Calculated properties

Calculations on Na₂ZnO₂ (I4/mmm, tetragonal) with OFR2 yield a volume per atom of 14.0 Å3/atom.
As measured, YAu (Pm-3m) has a volume of 22.54 Å³/atom (diffraction). Calculations on YAu (Cmcm, orthorhombic) with DFT-HSE06 yield a volume per atom of 24.0 Å3/atom.
With DFT-PBEsol, we obtain for Sc₂GaN₃ (I4/mmm, tetragonal) (under an applied pressure of 9 GPa) a volume per atom of 10.3 Å3/atom.
With PET-OMat-S (machine-learned potential), we obtain for Lu₂O₂Te (P3̄m1, trigonal) a volume per atom of 17.8 Å3/atom.
Calculations on AsSeBr (P2₁/m, monoclinic) with HSE06+D3(BJ) yield a volume per atom of 25.3 Å3/atom.
Calculations on MgGaAlSe₂STe (P1, triclinic) with DFT-r2SCAN yield a volume per atom of 26.5 Å3/atom.
Calculations on ZnPd₅As (P4/mmm, tetragonal) with DFT-r2SCAN yield a volume per atom of 15.4 Å3/atom.
With r2SCAN+rVV10, we obtain for Ta₄CoSi (I422, tetragonal) a volume per atom of 15.6 Å3/atom.
With DFT-r2SCAN, we obtain for Ca₄Cu₄SbAs₃ (I4mm, tetragonal) (under an applied pressure of 10 GPa) a volume per atom of 18.1 Å3/atom.
Calculations on In₄Pb (C2/m, monoclinic) with DFT-r2SCAN yield a volume per atom of 27.4 Å3/atom.
Calculations on LaGaOTe2 (Pca21) with DFT-PBEsol yield a volume per atom of 24.4 Å3/atom.
Calculations on Pt4Cu (I4/m) with EAM (force field) yield a volume per atom of 14.1 Å3/atom.